## Ba₃MgGe₂O₈ in P3̄m1, trigonal
r2SCAN shifted to the HSE06 gap results
optical absorption edge at 1 μm⁻¹ (direct transitions only): 5.98 eV
calculated absorption onset energy minus bandgap: 0.16 eV
optical absorption edge at 10 μm⁻¹ (direct transitions only): 6.69 eV
α_dir(589 nm): 0.00 per μm
ideal solar cell efficiency for a 0.5 μm thick absorber with direct absorption only: 0.0 %

## monoclinic Li₂ZrO₃
r2SCAN meta-GGA results
electron m* at 31° relative to the a–b plane normal: 0.53 mₑ
effective electron mass in the b direction: 0.67 mₑ
effective mass mn* for electrons 31° away from the a axis: 2.5 mₑ

## strontium calcium phosphide Sr₂Ca₃P₄ in P2₁/c, monoclinic
r2SCAN meta-GGA results
energy offset between the first and second valence bands: 0.00 eV

## Sc-Zr-Zn compound ScZr₆Zn₂ in C2/m, monoclinic
r2SCAN meta-GGA results
CIE L*: 80
CIE a*: 1
b*: 0.00
CIE 1976 a,b chroma: 1

## nickel gold arsenide Ni₃AuAs₈ in R3̄, rhombohedral
r2SCAN meta-GGA results
ΔHf: -0.2 eV/atom

## Nb-W-Mo compound NbWMo in P3m1, trigonal
r2SCAN meta-GGA results
interband ε2 at 3 eV: 21
interband ε2 at 5 eV: 25

## Ho-Cu-In compound HoCu₂In in Fm3̄m, cubic
r2SCAN meta-GGA results
V/N: 18 Å3/atom
lab value: volume = 17.77 Å³/atom (diffraction)

## lanthanum platinum germanide La₃Pt₈Ge₃ in C2/m, monoclinic
r2SCAN meta-GGA results
ΔHf: -1.0 eV/atom

## Hf₂SeS₃ in P3̄m1, trigonal
r2SCAN+rVV10 results
V/N: 23 Å3/atom

## Zr-Ir-In compound ZrIrIn₅ in P4/mmm, tetragonal
r2SCAN meta-GGA results
CIE L*: 77
CIE a*: 1
b*: 3
CIE 1976 a,b chroma: 3

## Ca-Cu-Sn compound CaCuSn₃ in Cmmm, orthorhombic
r2SCAN meta-GGA results
principal EFG component Vzz at the Ca site: -0.53 ×10²¹ V/m²
EFG asymmetry parameter η at the Ca site: 0.32
Ca quadrupolar coupling constant CQ (absolute value): 0.528 MHz
highest Ca NQR frequency: 0.112 MHz
principal EFG component Vzz at the Cu site: -1.89 ×10²¹ V/m²
EFG asymmetry parameter η at the Cu site: 0.35

## Ba-Ag compound BaAg in Pnma, orthorhombic
r2SCAN meta-GGA results
interband ε2 at 3 eV: 5.1
interband ε2 at 5 eV: 2.9